DFT results

According to DFT-HSE06, monoclinic ordered In0.25Al0.75N (Pm) has a calculated minimum vertical band gap of 3.369 eV. According to DFT (LDA), tetragonal NiTa (P4/nmm) has a softest optical mode frequency at q = 0 (negative if unstable) of 140.3 cm^-1. At the MGGAC level, monoclinic Ag2ThAu2Se4 (C2/m) shows a density of electronic states g(E) within roughly 0.2 eV on either side of the Fermi level of 0.046 states/eV per atom. According to DFT-HSE06, tetragonal Ba2YAgO4 (P4/mmm) has a calculated minimum vertical band gap of 3.303 eV. At the WC level, tetragonal LaFe2Si2 (I4/mmm) shows a cell volume per atom of 16 Å3/atom. According to DFT-PBEsol, trigonal KCdBiCl6 (P312) has an isotropic shear modulus μ (Hill approximation) of 5.63 GPa, a VRH Young's modulus of 14.93 GPa, a single-crystal elastic constant C11 of 30.81 GPa, a single-crystal elastic constant C12 of 17.66 GPa and a single-crystal elastic constant C13 of 10.09 GPa. At the DFT-PBEsol level, monoclinic titanium disulfide (TiS2) (P21/c) shows a cell volume per atom of 17 Å3/atom. Measurements on TiS2 (C2/m) find a volume of 39.12 Å³/atom (diffraction). According to DFT-r2SCAN, tetragonal Tl2SrSnTe4 (I-42m) has a formation energy per atom of -0.7 eV atom⁻¹. At the HISS level, rhombohedral CsYIn2Br6 (R3) shows a calculated minimum vertical band gap of 4.325 eV, a mh* (harmonic average over directions) of 1.018 m0, an isotropic shear modulus μ (Hill approximation) of 1.87 GPa, a VRH Young's modulus of 5.31 GPa, a single-crystal elastic constant C11 of 16.25 GPa and a single-crystal elastic constant C12 of 14.38 GPa. At the DFT-PBEsol level, tetragonal Sr2BaBN3 (P4/mmm) shows a single-crystal elastic constant C11 of 116.2 GPa, a single-crystal elastic constant C12 of 39.37 GPa, a single-crystal elastic constant C13 of 35.81 GPa, a single-crystal elastic constant C33 of 154.0 GPa and a single-crystal elastic constant C44 of -4.85 GPa. According to DFT-r2SCAN, InAl4P3As2 (I-4m2) has a mh* (harmonic average over directions) of 0.337 m0. According to r²SCAN+rVV10, cubic CsRbTe (F-43m) has an average electron effective mass of 0.32 m0.